TiLi2K4Ge4O13 in P4nc | DFT (r2SCAN) | minimum titanium–oxygen bond distance d_min 1.69 Å | minimum germanium–oxygen bond distance d_min 1.71 Å | minimum lithium–oxygen bond distance d_min 1.95 Å | minimum potassium–oxygen bond distance d_min 2.64 Å
C4H4N8 in P2_1/c | r²SCAN+rVV10 | mean atomic volume 10 A^3/atom; vs lab value: volume = 10.18 Å³/atom (100 K, diffraction)
CoMgY2La in P4/mmm | DFT (r2SCAN) | average volume of lanthanum atoms by Bader partitioning 29.3 Å³ | average volume of yttrium atoms by Bader partitioning 23.7 Å³ | average volume of magnesium atoms by Bader partitioning 40.9 Å³ | average volume of cobalt atoms by Bader partitioning 29.9 Å³
V5Si3N in P6_3/mcm | DFT (r2SCAN) | shear elastic modulus 140 GPa | Young's modulus 346 GPa | Poisson ratio 0.23 | density ρ 5.52 g cm⁻³ | B 215 GPa | A^U 0.03
Mo6VTa in Cmmm | DFT (r2SCAN) | Fermi-level DOS projected onto Ta 5d orbitals (per eV per Ta atom) 0.24 | Fermi-level DOS projected onto V 3d orbitals (per eV per V atom) 0.42 | Fermi-level DOS projected onto Mo 4d orbitals (per eV per Mo atom) 0.37
zinc platinocyanide in P4_2/mcm | r²SCAN shifted to the HSE06 gap+SOC | refractive index n (λ → ∞) 1.70 | ion-clamped dielectric constant 2.89 | refractive index at 589 nm 1.73 | double refraction at long wavelengths 0.138 | birefringence (λ = 589 nm) 0.147 | Vd 30
V2Se3 in C2/m | r²SCAN+rVV10 | bulk-to-shear modulus ratio 1.57 | longitudinal sound velocity vL 3.62 km s⁻¹ | shear wave velocity 2.12 km s⁻¹ | average elastic wave velocity vm 2.35 km s⁻¹ | Debye temperature θD 257 K | glass limit of κ_lat 0.59 W/(m·K)
Ag3RuLa4 in P4/mmm | DFT (r2SCAN) | largest sphere-integrated spin magnetic moment 0.43 μB
Y3Ag4Sn4 in Immm | DFT (r2SCAN) | bare conduction-electron plasma energy Ep 2.97 eV | lowest unscreened intraband plasma energy over electric-field directions 2.16 eV | lowest plasmon frequency 12.50 eV | opaque-surface solar absorptance α_sol 49 % | fraction of daylight transmitted by a 10-nm-thick film 23 % | width of the hyperbolic frequency range 0.00 eV
VMoNi2 in P4/mmm | DFT (r2SCAN) | optical reflectivity R at 450 nm 59 % | optical reflectivity R at 550 nm 60 % | optical reflectivity R at 633 nm 61 % | optical reflectivity R at 650 nm 61 %
Ta4FeAl in P4/mcc | DFT (r2SCAN) | density of states at the Fermi level 0.67 per eV per atom
SnFeRh2 in Fm-3m | DFT (r2SCAN) | Drude plasma energy ħΩ_p 1.20 eV | Fermi velocity vF (rms) 1.37 ×10⁵ m/s | ρλ 53.2 ×10⁻¹⁶ Ω m²
C16H14INS in P-1 | r²SCAN+rVV10 | mean atomic volume 11 A^3/atom
Zn2Ag5Sr2 in P4/mmm | DFT (r2SCAN) | Vzz(Zn) -0.76 ×10²¹ V/m² | asymmetry parameter of the electric field gradient at Zn 0.00 | abs(CQ) for Zn 2.23 MHz | highest NQR transition frequency for Zn 0.670 MHz
RhCo4 in I4/m | DFT (r2SCAN) | 400–700 nm absorption cross section per volume of a sphere in water in the small-particle limit 12 μm²/μm³ | 700–1350 nm absorption cross section per volume of a sphere in water in the small-particle limit 4.0 μm²/μm³
Ir9CoNb2 in P4/mmm | hybrid DFT (HSE06) | calculated band gap Eg 0.0 eV
ytterbium(II) hydride in Pnma | DFT (r2SCAN) | shear elastic modulus 41.9 GPa | Young's modulus 102 GPa | Poisson ratio 0.22 | density ρ 8.84 g cm⁻³ | B 59.6 GPa | A^U 0.04; vs lab value: density = 8.09 g/cm³ (orthorhombic), bulk modulus = 40.2 GPa (orthorhombic Pnma, Murnaghan equation of state, high-pressure XRD)
SnZnK2 in Cmcm | hybrid DFT (HSE06) | calculated smallest direct gap 0.96 eV | calculated energy gap including spin-orbit interaction 0.60 eV | calculated lowest direct energy gap with spin–orbit effects 0.96 eV
In4ZnY5 in P4/mmm | DFT (r2SCAN) | Vzz(Zn) 3.23 ×10²¹ V/m² | asymmetry parameter of the electric field gradient at Zn 0.00 | abs(CQ) for Zn 9.54 MHz | highest NQR transition frequency for Zn 2.86 MHz
VTaMnO6 in P-31c | r²SCAN+U shifted to the HSE06 gap | refractive index for 589 nm light polarised normal to the c axis 3.61 | refractive index at 589 nm for light polarized along c 3.50
RhSc2GeSi in C2/m | DFT (r2SCAN) | second-order elastic constant C11 221 GPa | second-order elastic constant C12 88.3 GPa | second-order elastic constant C13 62.7 GPa | second-order elastic constant C22 215 GPa | second-order elastic constant C23 81.7 GPa | second-order elastic constant C33 222 GPa
Al3GdCaO7 in P2_1 | DFT (r2SCAN) | oxygen 2p occupation number per atom 5.2 | centroid of the occupied O 2p PDOS (E_VBM = 0) -1.85 eV
Pd2Mg5 in Ibam | DFT (r2SCAN) | width of the hyperbolic frequency range 0.00 eV | average interband dielectric loss factor ε″ over the 800–2500 nm band 42
PaBi2NaS6 in R3 | r²SCAN+rVV10 | bismuth 6s occupation number per atom 1.9 | centroid of the occupied Bi 6s PDOS (E_VBM = 0) -9.81 eV | bismuth 6p occupation number per atom 2.1 | protactinium 6d occupation number per atom 2.7 | protactinium 5f occupation number per atom 1.7 | centroid of the occupied Pa 5f PDOS (E_VBM = 0) -1.24 eV